r2SCAN run on orthorhombic NaLi2As (Pnma) finished: shear modulus = 15.5 GPa, E-modulus = 39.3 GPa
HSE06+D3 run on rhombohedral BaCdS2 (R-3m) finished: cell volume per atom = 24.6 Å3/atom; vs expt.: BaCdS2 (Pnma): volume 26.38 Å³/atom (diffraction)
r2SCAN run on monoclinic LiHoMgWN4 (Pc) finished: ion-clamped dielectric constant = 5.24, lowest optical phonon frequency at Γ = 82 cm⁻¹, maximum zone-center phonon frequency with LO-TO splitting = 895 cm⁻¹, mean polar phonon frequency = 287 cm⁻¹
r2SCAN run on SrNb2CN2 (P63/mmc) finished: compression modulus = 222 GPa
the Boltzmann equation for a metal (on r²SCAN's electron-phonon coupling, with PBEsol's spin-orbit correction) run on orthorhombic HfZrAl5Si (Pmm2), spin-orbit: if heavy finished: intrinsic (phonon-limited) resistivity ρ at 300 K = 14.36 μΩ·cm, lowest principal value of ρe-ph at 300 K from r2SCAN with any correction for spin-orbit interaction = 11.98 μΩ·cm, r2SCAN electrical resistivity anisotropy ratio (max/min, including any SOC correction) = 1.83, r2SCAN electron mean free path at 300 K, including any spin-orbit correction = 20.0 nm, electron Drude lifetime τD at T = 300 K from r2SCAN, with spin–orbit correction if any = 27.8 fs, r2SCAN resistivity of a square wire of width 8 nm at 300 K, including any spin-orbit correction = 45.2 μΩ·cm
r²SCAN+U run on triclinic WMoO6 (P1) finished: E_f = -2.05 eV atom⁻¹
HSE06 run on orthorhombic CuGeO3 (Pmma) (remark: relaxed again to an a axis 10% longer than its try's, with a line 98% as strong at 768 cm⁻¹) finished: HSE06 frequency of the most intense IR mode = 530 cm⁻¹
HSE06 run on monoclinic BiGaSb2O8 (C2/c), temperature: 300 finished: largest eigenvalue of the κl tensor at 300 K (HSE06 + BTE) = 7.92 W/m-K, average lattice thermal conductivity without isotope scattering at 300 K from the Boltzmann transport equation using HSE06 = 6.11 W/m-K, fractional four-phonon scattering rate Γ4/Γ_tot of heat-carrying phonons at 300 K from the HSE06 Boltzmann transport equation (BTE) = 5.3 %, phonon MFP at 50% of cumulative κL at 300 K from the HSE06 Boltzmann transport equation = 35.7 nm, lattice contribution to the a-axis thermal conductivity at 300 K (HSE06 + BTE) = 5.07 W/m-K, BTE-calculated LTC along the b axis at 300 K using HSE06 = 5.86 W/m-K
HSE06+D3 run on SrSnSeS2 (Pnma) finished: magnetic moment = 0.00 μB/atom
r2SCAN run on Pt3Pb2S2 (R-3m) finished: E_f = -0.41 eV atom⁻¹
r2SCAN run on monoclinic Rb2CdZn2GeTe6(110) surface (C2/c) finished: surface formation energy = 0.26 J/m2
G0W0 with spin-orbit coupling run on orthorhombic GeSiO4 (Cmmm) finished: calculated Eg = 6.34 eV